BaSrAgBi in F4̄3m, biaxially strained by +2% in the (111) plane, cell otherwise fixed
functional: hybrid DFT (HSE06)
calculated minimum direct energy gap: 0.532 eV
E(ε) − E(0): 5.343 meV atom⁻¹
average in-plane stress (tensile positive): 1.248 GPa

Hf₂ZrNi₄As₄ in I4̄2m
functional: hybrid DFT (HSE06)
calculated minimum direct energy gap: 1.163 eV
harmonic average of the effective mass of holes over crystal directions: 0.333 m₀

Bi₂Se₅ in C2/m
functional: DFT (LDA)
calculated minimum direct energy gap: 0.376 eV

ordered Mg₀.₂₅Cd₀.₇₅S₀.₂₅Se₀.₇₅ in P3m1, (0001)-plane biaxial strain: -1.5%
functional: hybrid DFT (HSE06)
calculated minimum direct energy gap: 1.966 eV
E(ε) − E(0): 3.518 meV atom⁻¹
average in-plane stress (tensile positive): -1.372 GPa

Ca2BiNbO6 in C2/m
functional: hybrid DFT (HSE06)
calculated minimum direct energy gap: 3.128 eV

C₁₀H₆Se₂ in P1̄
functional: r²SCAN+D3(BJ)
calculated minimum direct energy gap: 2.463 eV

SnPt2SSe5 in P3m1, -3.6% biaxial strain in the (0001) plane, other dimensions held
functional: DFT (LDA)
calculated minimum direct energy gap: 0.822 eV

Rb₂SrZn₂S₄ in C2/m, keeping the Cs₂SrZn₂S₄ lattice
functional: GW (G0W0@PBE)
calculated minimum direct energy gap: 3.554 eV

K₂LiAgPbO₄ in Cm, keeping the K₂NaLiPbO₄ lattice
functional: DFT (r2SCAN)
calculated minimum direct energy gap: 0.655 eV

K2NaYCl6 in R-3, -1.5% biaxial strain in the (0001) plane
functional: hybrid DFT (HSE06)
calculated minimum direct energy gap: 6.822 eV
median optical transition energy: 11.21 eV
E(ε) − E(0): 1.694 meV atom⁻¹
average in-plane stress (tensile positive): -0.540 GPa

Ba₄Sr₃MgSi₄ in Pm
functional: hybrid DFT (HSE06)
calculated minimum direct energy gap: 0.527 eV

ordered Hf₀.₇₅Zr₀.₂₅O₂ in I4̄2m, (001)-plane biaxial strain: -1%
functional: LAK
calculated minimum direct energy gap: 5.308 eV

rocksalt rubidium fluoride, uniaxial [001] strain of +2%
functional: PBEsol+D3(BJ)
calculated minimum direct energy gap: 5.884 eV
lab value: unstrained RbF (Fm-3m): band gap = 10.3 eV

BaLu2O4 in Fd-3m
functional: hybrid DFT (HSE06)
calculated minimum direct energy gap: 4.934 eV

Ca₃MgC₆ in Pm
functional: HISS
calculated minimum direct energy gap: 2.869 eV

ordered Mg₁.₅Zn₀.₅PbS₂Se in P1, keeping the Mg₃ZnCd₂S₄Se₂ lattice
functional: hybrid DFT (HSE06)
calculated minimum direct energy gap: 2.953 eV